Simulation summary

[PBEsol] (100)-oriented intermetallic Ir3Co surface [I4/mmm], 3.7 Å thick layer: theoretical band gap = 0.0 eV
[HSE06] intermetallic Fe4Co3Pd [I4/mmm] (remark: doubtful: it includes the strain energy of another functional's geometry): heat of formation = -0.3 eV/atom
[PBEsol] calcium gallium oxide (CaGa4O7) [C2/c], S incorporated on the O sublattice (site 1 of 4), substitution level 1/14: substitution energy E_sub = 2.9 eV
[r²SCAN] CoHgC4N4Se4 [I-4]: unit-cell parameter a = 11.26 angstrom, cell length c = 4.880 angstrom; vs lab value: a = 11.281, c = 4.621 Å (213 K, diffraction)
[SevenNet-l3i5+D3(BJ) (machine-learned potential)] iridium sulfide (Ir2S3) [Pbcn], Co incorporated on the Ir sublattice, substitution level 1/16: substitution energy E_sub = 0.0 eV
[TM] MgHgS2 [Pna21], (010) surface, 4.1 Å film: valence band maximum below the vacuum level = 6.2 eV
[HSE06] (100)-oriented intermetallic Co2Cu5 surface [C2/m], 8.2 Å thick layer: vacuum work function = 4.4 eV
[PET-OMat-S (machine-learned potential)] magnesium mercury selenide (Mg3HgSe4) [P-43m]: heat of formation = -1.0 eV/atom
[r²SCAN] cadmium aluminum telluride (CdAl2Te4) [P-42m], Mg incorporated on the Al sublattice, substitution level 1/8: substitution energy E_sub = 0.0 eV
[vdW-DF-cx] (100)-oriented intermetallic YIr3 surface [C2/m], 12.9 Å thick layer: vacuum work function = 4.0 eV
[HSE06] magnesium mercury zinc telluride (MgHgZnTe3) [Cm], (010) surface plane, 6.7 Å thick layer: theoretical band gap = 2.4 eV
[r2SCAN+D3(BJ)] tantalum tin sulfide (TaSn2S6) [C2/m]: unit-cell parameter a = 19.34 angstrom, lattice parameter b = 3.550 angstrom, cell length c = 5.860 angstrom, D_calc = 5.042 g/cc, average nearest-neighbour interatomic distance = 2.500 angstrom, interaxial angle β in the conventional cell = 90.80 °
[MACE-MPA-0 (machine-learned potential)] (110)-oriented intermetallic Zr2MoCu surface [P4/mmm], 7.1 Å thick layer: surface energy per unit area = 1.8 J/m2
[r²SCAN] sodium copper sulfide (NaCu4S4) [P-3m1], neutral S-on-Cu antisite defect (3-fold site), simulation box of 36 atoms: average outward movement of the atoms coordinating the defect site = 0.182 angstrom, largest displacement of a host atom = 0.193 angstrom
[r²SCAN] Al4PAsSb2 [P3m1], neutral missing Sb atom (site 2 of 2), simulation box of 32 atoms: average outward movement of the atoms coordinating the defect site = -0.115 angstrom, largest displacement of a host atom = 0.762 angstrom
[r2SCAN+D3(BJ)-ATM] BaI4 [P-1]: theoretical band gap = 1.9 eV